DFT results

GGA-PBEsol predicts that CrN6Zr5 (space group No. 47) (at the lattice parameters of Zr5TiN6) has a net spin moment of 0.21 μB/atom.
PET-OMAD-S (machine-learned potential) predicts that Ga3InN4 (space group No. 156) has a volume of 12.4 Å³ per atom.
GGA-PBEsol gives LaMg2Ni9 (space group No. 166) (ε_biax = +1% in the (0001) plane, all other strains zero) (remark: doubtful) a net spin moment of 0.18 μB/atom.
Stillinger-Weber (force field) predicts that hexagonal zinc selenide (+3% (0001) biaxial strain) has a volume of 23.6 Å³ per atom. Experiment gives unstrained ZnSe (P63mc) a volume of 22.39 Å³/atom (diffraction).